DFT results

Fe2 Mn5 Ni3 [Cmmm] was studied in SevenNet-0 (machine-learned potential), where its lowest zone-center optical phonon frequency (negative if imaginary) equals 40.14 cm-1.
Within r²SCAN, C40 NbSi2 [P6222] is found to have a DOS near EF (about ±0.2 eV) of 0.351 states/eV per atom.
Within r²SCAN, a neutral La vacancy defect (Vac_La) in La2 O5 Zr1 [Cmcm] (32-atom supercell) is found to have an avg. 1NN radial relaxation around the defect (+ outward, − inward) of 0.439 Å and a maximum host-atom displacement of 1.452 Å.
Ni8 Sc1 Ti3 [R3m] was studied in HSE (remark: doubtful: it includes the strain energy of another functional's geometry), where its ΔHf equals -0.27 eV per atom.
Within r2SCAN+SOC, Si at the Ga position (Si_Ga) (site 4 of 5) in Al3 Ga5 N5 P3 [P3m1] (1 of 15 replaced) is found to have a DOS near EF (about ±0.4 eV) of 0.093 states/eV per atom.
Within r²SCAN, Si substituting for Ga (8-fold site) in MgNi4Ga3 [R-3m] (1 in 12) is found to have a lattice parameter a of 4.098 Å, a unit-cell parameter c of 20.15 Å, a mean dopant-site bond length (CN = 8) of 2.374 Å and a relative change in mean atomic volume of -0.370 %.
Within r²SCAN, Re at the Nb position (Re_Nb) in delta′-NbN (1 of 18 replaced) is found to have a substitution energy of 3.80 eV.
Au at the Pd position (Au_Pd) (14-fold site) in In3 Mg2 Pd4 [P-3m1] (1 of 16 replaced) was studied in r²SCAN, where its lattice parameter a equals 4.575 Å, its unit-cell parameter c equals 8.735 Å, its mean dopant-site bond length (CN = 14) equals 3.086 Å and its relative change in mean atomic volume equals 0.789 %.
The (001) surface of RhAsTe [P213] (6.2 Å film) was studied in GGA-PBEsol, where its conduction band minimum below the vacuum level equals 4.55 eV.
A two-dimensional crystal of I4 Mo1 O1 Tl1 [C2] (3-layer) was studied in DFT-LDA (remark: not the ground state), where its largest on-site spin moment equals 0.624 μB.
Within GGA-PBEsol, Sb1 Sc2 [P4/nmm] is found to have a volume per atom of 22.4 Å3/atom. Experimentally, Sb1 Sc2 (P4/nmm) has a volume of 23.09 Å³/atom (293 K, diffraction).
Bi at the W position (Bi_W) in C2 N3 Nb4 W1 [P-6m2] (1 of 4 replaced) was studied in GGA-PBEsol, where its DOS near EF (about ±0.4 eV) equals 0.416 states/eV per atom.
A (0 1 0)-oriented surface of Cd1 Hg1 Se3 Zn1 [Cm] (film 6.3 angstroms in thickness) was studied in DFT-LDA, where its conduction band minimum below the vacuum level equals 4.22 eV.
Hg substituting for Cu in CuHf2Bi3 [P-4m2] (1 in 4) was studied in GGA-PBEsol, where its DOS near EF (about ±0.4 eV) equals 0.570 states/eV per atom.
A (1 1 0)-oriented surface of Ag1 Hf3 Mn2 [P4/mmm] (film 8.8 angstroms in thickness) was studied in r²SCAN, where its magnetic moment per atom equals 0.43 Bohr magnetons per atom.
Au at the Ag position (Au_Ag) in Ag1 Ni4 Zr1 [F-43m] (1 of 4 replaced) was studied in AM05 (remark: doubtful: it includes the strain energy of another functional's geometry), where its substitution energy equals -0.64 eV.